Simulation summary

- Cu(C2SO4F3)2·4H2O (P-1): r²SCAN+U+rVV10 V/N 10.4 A^3/atom; vs measured: volume 11.55 Å³/atom (293 K, diffraction)
- Cs2RbCoC6N6 (P2_1/c): r²SCAN V/N 22.3 A^3/atom
- InZrSe2 (C2/m): r²SCAN+rVV10 V/N 26.0 A^3/atom
- RbGeI2Br (Cm): r²SCAN+rVV10 V/N 38.6 A^3/atom
- In3Mg5K2 (I4/mmm): r²SCAN V/N 29.0 A^3/atom
- Cu2Zn8Al (C2/m): r²SCAN V/N 13.7 A^3/atom
- RuBiYO6 (P-31c): r²SCAN V/N 13.4 A^3/atom
- Ca6SbAs3 (Cmc2_1): r²SCAN+rVV10 V/N 30.4 A^3/atom
- RbGaH2 (Pnma): r²SCAN V/N 19.8 A^3/atom; vs measured: volume 19.94 Å³/atom (298 K, diffraction)
- Fe3Ge2 (P-6m2): r²SCAN V/N 13.8 A^3/atom
- CoFeLaGe2 (I-4m2): r²SCAN V/N 17.9 A^3/atom
- ZrMnS4 (P2/m): r²SCAN+rVV10 V/N 20.4 A^3/atom
- Ca3Fr4H10 (I4/mmm): r²SCAN V/N 21.8 A^3/atom
- Cu2SrBaP2 (P-3m1): r²SCAN V/N 22.0 A^3/atom
- Fe3CdCs2F12 (C2/m): r²SCAN+U V/N 16.7 A^3/atom
- Co2MoTa3 (Fmm2): r²SCAN V/N 14.9 A^3/atom